Simulation summary

* MgAs2 [P21/m, monoclinic]: MACE-MPA-0 (machine-learned potential) enthalpy of formation -0.2 eV/atom
* Cs2PdBr3Cl [Amm2, orthorhombic]: HSE06 hybrid DFT mass density 3.604 g cm⁻³, mean NN distance 2.744 Å, lattice constant a 4.851 Å, unit-cell edge length b 10.87 Å, c lattice constant 11.31 Å, mean first-shell distance at the Br site 2.449 Å
* CdSbP [C2], +0.5% uniaxial strain along [100]: DFT-LDA elastic strain energy 0.111 meV atom⁻¹, σ (uniaxial, tension positive) 0.280 GPa
* CsLiSe [P-6m2]: r2SCAN meta-GGA me* 0.33 m_0
* PdCuIn2 [P4/mmm, tetragonal]: HSE06 hybrid DFT density of states within about 0.2 eV of the Fermi energy 0.239 states/eV per atom, average band velocity magnitude at EF 10.73 10⁵ m/s
* FeNi3Al4 [P4/mmm, tetragonal], (100)-plane biaxial strain: -1.2%: HSE06 hybrid DFT volume per atom 12 Å³ per atom
* MgCeSn [I4/mmm], +3% biaxial strain in the (100) plane, other dimensions held: GGA-PBEsol density of states within about 0.2 eV of the Fermi energy 3.050 states/eV per atom, spin polarization near EF 79.71 %, largest single-site spin moment (m_max) 0.824 μ_B, elastic strain energy 18.17 meV atom⁻¹, ⟨σ∥⟩ (tension positive) 3.361 GPa [experimental value: unstrained MgCeSn (Pnma): ordered moment = 1.45 μB (for Ce, 2 K, neutron powder diffraction)]
* Pd6CuAu2Zn3 [Cmmm, orthorhombic]: HSEsol volume per atom 14 Å³ per atom
* LiThNSe [R-3m, rhombohedral]: MACE-MPA-0+D3(BJ) (machine-learned potential) bulk modulus B0 91 GPa
* ordered In0.75Al0.25P0.75Sb0.25 [Cm, monoclinic]: r2SCAN meta-GGA (remark: without LO-TO splitting) ω_max(Γ) 399 1/cm
* LiZrRuSb [F-43m]: MN12-SX calculated band gap Eg 2.0 eV
* LaLuS2F2 [C2/m]: HSE06 hybrid DFT calculated band gap Eg 3.2 eV